Relaxed structures from a DFT study of rutile GeO2 (P42/mnm) with Sb on 2.08% of the Ge sites (7.5×10²⁰ cm⁻³); periodic array of neutral dopants, at the undoped r2SCAN lattice

They can include metastable forms, forms that only their symmetry keeps from distorting, and reference structures, such as a clean host or a free molecule. Many lattices were held, and may come from another functional.

A doped cell (47 Ge, 96 O and 1 Sb atoms), relaxed in r2SCAN on the undoped crystal's lattice:
144
Lattice="8.8233 0 8.6103 0 8.8233 8.6103 0 -8.8233 8.6103" pbc="T T T"
Sb 0 0 0
Ge 0 0 2.945
O 1.349 1.349 2.876
O 0.862 -0.862 4.336
O 3.549 0.855 4.306
Ge 2.202 2.202 4.317
O 0.855 3.549 4.306
Ge 0 -4.411 5.739
O 1.35 -3.067 5.744
O 3.067 -1.35 5.744
Ge 4.411 0 5.739
Ge 0 4.411 5.739
Ge 0 0 5.769
O 1.348 1.348 5.751
O 0.861 -5.276 7.173
O 3.555 -3.555 7.173
Ge 2.209 -2.209 7.177
O 0.86 -0.86 7.185
O 5.276 -0.861 7.173
O 3.562 0.86 7.178
Ge 2.207 2.207 7.179
O 0.86 3.562 7.178
O 1.387 -7.437 8.61
O 3.074 -5.75 8.61
Ge 0.004 -4.41 8.61
Ge 4.412 -4.412 8.61
O 1.353 -3.069 8.61
O 5.75 -3.074 8.61
O 3.069 -1.353 8.61
O 7.437 -1.387 8.61
Ge 0 0 8.61
Ge 4.41 -0.004 8.61
O 5.782 1.336 8.61
O 1.351 1.351 8.61
O 3.068 3.068 8.61
Ge 4.412 4.412 8.61
O 1.336 5.782 8.61
O 0.861 -5.276 10.048
O 3.555 -3.555 10.048
Ge 2.209 -2.209 10.043
O 0.86 -0.86 10.035
O 5.276 -0.861 10.048
O 3.562 0.86 10.043
Ge 2.207 2.207 10.041
O 0.86 3.562 10.043
O 5.263 3.56 10.045
O 3.56 5.263 10.045
Ge 2.238 -6.586 10.069
Ge 6.586 -2.238 10.069
O 7.944 0.88 10.123
Ge 6.585 2.238 10.058
Ge 2.238 6.585 10.058
O 0.88 7.944 10.123
O 3.069 -5.754 11.497
Ge 0 -4.411 11.482
Ge 4.412 -4.412 11.481
O 1.35 -3.067 11.476
O 5.754 -3.069 11.497
O 3.067 -1.35 11.476
O 7.474 -1.349 11.486
Ge 0 0 11.452
Ge 4.411 0 11.482
O 1.348 1.348 11.469
O 5.751 1.356 11.487
O 3.065 3.065 11.477
O 7.467 3.072 11.487
Ge 0 4.411 11.482
Ge 4.412 4.412 11.491
O 1.356 5.751 11.487
O 5.758 5.758 11.477
O 3.072 7.467 11.487
Ge 6.611 -6.611 12.907
O 5.268 -5.268 12.913
O 3.555 -3.555 12.913
O 7.968 -3.549 12.916
Ge 2.212 -2.212 12.907
Ge 6.621 -2.202 12.928
O 0.862 -0.862 12.884
O 5.274 -0.855 12.916
O 3.549 0.855 12.915
O 7.962 0.862 12.946
Ge 2.202 2.202 12.903
Ge 6.611 2.212 12.923
O 0.855 3.549 12.915
O 5.268 3.555 12.918
O 3.555 5.268 12.918
Ge 2.212 6.611 12.923
O 5.751 -7.467 14.344
O 7.467 -5.751 14.344
Ge 4.412 -4.412 14.34
O 1.356 -3.072 14.344
O 3.072 -1.356 14.344
Ge 0 0 14.275
Ge 4.413 0 14.349
O 1.349 1.349 14.345
O 3.069 3.069 14.333
O 5.754 5.754 14.333
O 3.065 -5.758 14.354
O 5.758 -3.065 14.354
O 7.475 -1.348 14.361
O 5.756 1.35 14.355
O 7.473 3.067 14.355
Ge 4.412 4.412 14.35
O 7.944 -7.944 15.707
O 0.88 -0.88 15.707
Ge 6.585 -6.585 15.773
O 5.263 -5.263 15.786
O 3.56 -3.56 15.786
O 7.963 -3.562 15.788
Ge 2.238 -2.238 15.773
Ge 6.616 -2.207 15.789
O 5.262 -0.86 15.788
O 3.548 0.861 15.783
O 7.963 0.86 15.796
Ge 2.238 2.238 15.762
Ge 6.615 2.209 15.787
O 5.268 3.555 15.783
O 7.962 5.276 15.783
Ge 6.586 6.586 15.762
O 7.488 -5.782 17.221
O 5.755 -3.068 17.221
O 7.472 -1.351 17.221
O 3.041 -1.336 17.221
Ge 4.413 0.004 17.221
O 5.755 1.353 17.221
O 7.471 3.069 17.221
Ge 8.819 4.41 17.221
O 7.963 0.86 18.645
O 7.963 -3.562 18.653
Ge 6.616 -2.207 18.652
O 5.262 -0.86 18.653
O 3.548 0.861 18.658
Ge 6.615 2.209 18.654
O 5.268 3.555 18.658
O 7.962 5.276 18.658
O 7.475 -1.348 20.08
Ge 4.413 0 20.092
O 5.756 1.35 20.086
O 7.473 3.067 20.086
O 7.968 -3.549 21.525
Ge 6.621 -2.202 21.513
O 5.274 -0.855 21.525
O 7.962 0.862 21.495
O 7.474 -1.349 22.955
